According to GGA-PBEsol, AlGaIn2N4 (Cm) (-0.5% (100) biaxial strain) has a directional harmonic mean hole mass ⟨1/m_h*⟩⁻¹ of 0.298 m_e, a strain energy E_s of 0.671 meV atom⁻¹ and an average of the two in-plane principal stresses (tension taken as positive) of -1.632 GPa. According to HSE06@PBE, Li3AsO4 (lithium arsenate) (Pmn2_1) (+0.5% (001) biaxial strain) has a calculated band gap of 6.03 eV. According to SevenNet-l3i5 (machine-learned potential), Cd2MgO6Zn3 (Cm) (-1% (100) biaxial strain) has a strain energy E_s of 1.160 meV atom⁻¹ and an average of the two in-plane principal stresses (tension taken as positive) of -1.347 GPa. According to GGA-PBEsol, ordered Zr0.5Ti0.5O2 (Cm) (uniaxially strained by +1.6% along [010]) has an a-axis lattice constant of 12.72 Å, a b lattice parameter of 3.927 Å, a lattice parameter c of 6.744 Å, a crystal density of 4.180 g cm⁻³, a mean nearest-neighbour (NN) spacing of 1.915 Å and a shortest O–neighbor distance in the first coordination shell of 1.741 Å. In experiments on unstrained Zr0.5Ti0.5O2 (orthorhombic, Pbcn), the density is 5.15 g/cm³ (theoretical density from unit cell). According to vdW-DF, fluorite-type cobalt disilicide (-3% (001) biaxial strain) has a wavenumber of the lowest-lying optical phonon at the Brillouin zone centre (negative if imaginary) of 284.1 1/cm. According to PET-MAD-S 1.6 (machine-learned potential), Ta3Mo5 (Pmmm) (+1.5% biaxial strain in the (010) plane) has a strain energy E_s of 7.077 meV atom⁻¹ and an average of the two in-plane principal stresses (tension taken as positive) of 4.364 GPa. At the GGA-PBEsol level, AsGa3P2 (P3m1) shows a wavenumber of the lowest-lying optical phonon at the Brillouin zone centre (negative if imaginary) of 60.00 1/cm. At the GGA-PBE level, KYF4 (potassium yttrium tetrafluoride) (R-3m) (shear strain of +3% between the [0001] and [1-100] directions) shows a mean nearest-neighbour (NN) spacing of 2.313 Å, a shortest F–neighbor distance in the first coordination shell of 2.158 Å and a longest F–neighbour distance in the first coordination sphere of 2.499 Å. At the RPBE level, CrMo2N6Ti3 (P-6) (+1.5% (0001) biaxial strain, out-of-plane dimension fixed) shows an electronic DOS in a window of about ±0.4 eV centered on the Fermi energy of 0.304 states/eV per atom, an electron spin polarization in an energy window around E_F of 34.63 % and a largest on-site spin moment of 0.928 Bohr magnetons. According to r²SCAN, Ru2Co (Fmmm) has an electronic DOS in a window of about ±0.2 eV centered on the Fermi energy of 1.122 states/eV per atom, a mean carrier speed at the Fermi energy of 4.677 10⁵ m/s, an electron spin polarization in an energy window around E_F of -16.64 % and a largest on-site spin moment of 2.031 Bohr magnetons. At the GGA-PBE level, CdO6Sn4Zn (Cm) (+0.75% (010) biaxial strain) shows a cell volume per atom of 18.2 Å^3/atom. At the LDA level, TiTaRu2 (Fm-3m) shows a mean carrier speed at the Fermi energy of 3.520 10⁵ m/s. According to GGA-PBEsol, Co3Ni3Cd2N2 (Pmmm) (+1.5% uniaxial strain along [100]) has a cell volume per atom of 11.0 Å^3/atom. According to PET-MAD-S 1.6 (machine-learned potential), N8Si5Zr (I-4) has a C11 of 269.1 GPa, a C12 of 293.8 GPa, a C13 of 189.8 GPa, a C33 of 274.3 GPa and a C44 of 126.0 GPa. At the GGA-PBEsol level, a 2D sheet of LaTe3 (lanthanum tritelluride) (remark: without LO-TO splitting) shows a maximum zone-center phonon frequency (no LO-TO splitting) of 188 1/cm. At the HSE level, a 2D sheet of GeO (germanium monoxide) shows a calculated band gap of 3.18 eV. At the GGA-PBE level, Si4TaZr (Pmma) shows a cell volume per atom of 16.0 Å^3/atom. According to PET-OMat-S (machine-learned potential), BiIn2 (Fd-3m) has a cell volume per atom of 29.6 Å^3/atom. At the PET-MAD-S 1.6 (machine-learned potential) level, HfSe8SnW2 (C2/m) shows a ΔE_f of -0.62 eV atom⁻¹. According to GGA-PBE, SeTeW (Pnma) (remark: doubtful: it includes the strain energy of another functional's geometry) has a ΔE_f of -0.30 eV atom⁻¹. At the MACE-MPA-0 (machine-learned potential) level, zirconium carbosulfide MAX phase (P = 2.5 GPa) shows a cell volume per atom of 15.3 Å^3/atom. In the lab, Zr2CS (P63/mmc) at ambient pressure shows a volume of 15.12 Å³/atom (diffraction). At the rigid-ion Morse (force field) level, ordered Zr0.75Ti0.25O2 (I-42m) (+1% (110) biaxial strain) shows a cell volume per atom of 11.3 Å^3/atom. At the EAM (force field) level, CoNi3Al4 (P4/mmm) (+0.75% biaxial strain in the (001) plane) shows a cell volume per atom of 13.3 Å^3/atom. At the GGA-PBEsol level, Au3In5SbSn3 (Amm2) shows an a-axis lattice constant of 4.639 Å, a b lattice parameter of 9.768 Å, a lattice parameter c of 13.53 Å, a crystal density of 8.899 g cm⁻³, a mean nearest-neighbour (NN) spacing of 2.853 Å and a shortest Sb–neighbor distance in the first coordination shell of 3.051 Å. At the PW91 level, cubic NaTaO3 (Pm-3m) shows a calculated band gap of 2.35 eV. As measured, NaTaO3 (phase not stated) has a band gap of 4.0 eV (powder, NiO-loaded photocatalyst). At the GGA-PBEsol level, CoFe6Mn (Pmm2) (P = 8 GPa) shows a longest Mn–neighbour distance in the first coordination sphere of 2.431 Å and a relative volume change of -2.351 %. At the SevenNet-0+D3(BJ) (machine-learned potential) level, MgB2Cl8 (P-3m1) shows a ΔE_f of -1.23 eV atom⁻¹. According to GGA-PBE, CdMgO4Sn2 (P3m1) (at the lattice parameters of MgCdZn2O4) (remark: doubtful) has an electronic DOS in a window of about ±0.4 eV centered on the Fermi energy of 0.134 states/eV per atom. According to GGA-PBE, Ru5Si3 (P6_3/mcm) (at the lattice parameters of Fe5Si3) has a mean nearest-neighbour (NN) spacing of 2.324 Å and a mean first-shell distance at the Ru site of 2.612 Å. According to HSE06@PBE, zinc-blende germanium carbide has a calculated minimum direct energy gap of 4.269 eV. According to MACE-MPA-0 (machine-learned potential), ScPb2TaO6 (Amm2) (remark: without LO-TO splitting) has a maximum zone-center phonon frequency (no LO-TO splitting) of 710 1/cm. Experiment gives ScPb2TaO6 (Fm-3m) a highest zone-centre phonon of 830 cm⁻¹ (Raman scattering). At the GGA-PBE level, ordered MnSi0.5Ge0.5 (P2_1) (shear strain of +2.25% between the [100] and [010] directions) shows an electronic DOS in a window of about ±0.2 eV centered on the Fermi energy of 0.697 states/eV per atom, an electron spin polarization in an energy window around E_F of -41.59 %, a largest on-site spin moment of 1.144 Bohr magnetons, a strain energy E_s of 2.437 meV atom⁻¹ and a τ of 2.785 GPa.